DFT results

At the HSEsol level, Ge1 Nb1 Ni1 [I4/mmm, No. 139] shows a calculated bandgap energy of 0.0 eV.

At the HSE12s level, Ca1 Ni1 Si3(100) [I4mm, No. 107] (4.0 Å thick film) shows a calculated bandgap energy of 0.0 eV.

At the r²SCAN level, Ag1 Au1 Cs2 Te2(11-20) [P-6m2, No. 187] (9.5 Å thick film) shows a calculated bandgap energy of 2.1 eV.

According to HISS, Al2 Co10 Mo2 Nb1 Ta1 [Imm2, No. 44] has a calculated bandgap energy of 0.0 eV.

At the HSE06+D3 level, a free-standing 2D crystal of Se1 Si1 [Cmc21, No. 36] (3L) (remark: doubtful) shows a calculated bandgap energy of 0.7 eV.

At the HSE06 level, a (001)-oriented film of Ni1 Ru1 Si1 (thickness ≈ 10 Å, indices referred to the ordered cell, Pd substituted for the outermost Ni) shows a calculated bandgap energy of 0.0 eV.

At the rMS-RPBEl level, Cd1 Hg3 S2 Te2(11-20) [R3m, No. 160] (10.9 Å thick film) shows a calculated bandgap energy of 0.7 eV.

As measured, bulk LaNbO4 (monoclinic fergusonite, C2/c) has a band gap of 4.35 eV (powder, UV-vis diffuse reflectance). According to HLE17, the (110) surface of fergusonite LaNbO4 [C2/c] (4.9 Å film) has a calculated bandgap energy of 3.0 eV.

According to r²SCAN, P1 Sc3(010) [Pnma, No. 62] (8.3 Å thick film) has a calculated bandgap energy of 0.0 eV.

At the HSE06 level, Ba1 Pd1 S2(110) [Cmcm, No. 63] (17.0 Å thick film) shows a calculated bandgap energy of 1.6 eV.

According to HSE06, the (100) surface of BeAg2SnS4 [I-4] (11.3 Å film) has a calculated bandgap energy of 2.5 eV.

According to HSE06, Co2 Pd1 Pt1 Si2 [P-4m2, No. 115] has a calculated bandgap energy of 0.0 eV.

As measured, Fe1 In2 S4 (alloy, Fd-3m) has a band gap of 1.38 eV (300 K, optical transmission). At the LDA+SOC level, Fe1 In2 S4 [I-42m, No. 121] shows a calculated bandgap energy of 0.0 eV.

At the HSE06 level, a (001) film of WPd4 (about 8 Å thick, with Pt for the outermost Pd) shows a calculated bandgap energy of 0.0 eV.

At the HSE12s level, Co2 Ni1 Pd2(11-20) [R3m, No. 160] (3.9 Å thick film) shows a calculated bandgap energy of 0.0 eV.

At the PBEsol level, Gd1 Sc1 Si1(100) [I4/mmm, No. 139] (8.3 Å thick film) shows a calculated bandgap energy of 0.0 eV.

According to LDA, a (110)-oriented film of Cl6 Cs2 Fe1 Li1 (approximately 14 Å thick) (remark: not the ground state) has a calculated bandgap energy of 0.2 eV.

At the HISS+SOC level, Au3 Lu1(100) [Pmmn, No. 59] (9.8 Å thick film) shows a calculated bandgap energy of 0.0 eV.

At the PBEsol+DMFT level, Co1 Ni2(0001) [P-3m1, No. 164] (6.0 Å thick film) shows a calculated bandgap energy of 0.0 eV.

Experimentally, bulk Rh1 Sn2 (C16, I4/mcm) has a band gap of 0 eV (a metal, no gap). According to HSE06, Rh1 Sn2(101) [I4/mcm, No. 140] (4.2 Å thick film) has a calculated bandgap energy of 0.0 eV.

According to rSCAN, B2 Ba2 Mg1 S6 [C2/m, No. 12] has a calculated bandgap energy of 2.2 eV.

At the PBEsol level, Al4 Ni1 Rh2 Ru1(110) [P4mm, No. 99] (6.3 Å thick film) shows a calculated bandgap energy of 0.0 eV.

At the PBEsol level, the (11-20) surface of LaPdGaAl [R3m] (6.4 Å film) shows a calculated bandgap energy of 0.0 eV.

According to r²SCAN+SOC, Cu1 Ge1 P1 Se1(11-20) [R3m, No. 160] (9.6 Å thick film) has a calculated bandgap energy of 0.2 eV.

At the HSE12s level, a sheet of HfZrV2Se8 [C2/m] (2 layers) shows a calculated bandgap energy of 0.0 eV.

According to PBEsol, Fe1 Ni5 [P2/m, No. 10] has a calculated bandgap energy of 0.0 eV.

At the HSE06 level, In1 N4 Sc2 Y1 [Imma, No. 74] shows a calculated bandgap energy of 1.9 eV.

According to HSE06, Al5 Fe1 Ru4(110) [P4/mmm, No. 123] (8.4 Å thick film) has a calculated bandgap energy of 0.0 eV.

At the HSE06 level, Cu1 La2 Mg4 Pt1(010) [Amm2, No. 38] (8.7 Å thick film) shows a calculated bandgap energy of 0.0 eV.

According to PBEsol+DMFT, a (100)-oriented film of Ga2 V3 (~10 Å thick, outermost Ga replaced by In) has a calculated bandgap energy of 0.0 eV.

According to HSE06, the (11-20) surface of HfTi2MoN4 [P-3m1] (5.9 Å film) has a calculated bandgap energy of 0.0 eV.

According to HSE06, Ag2 Ba1 Hf1 Se4(001) [I222, No. 23] (12.7 Å thick film) has a calculated bandgap energy of 2.1 eV.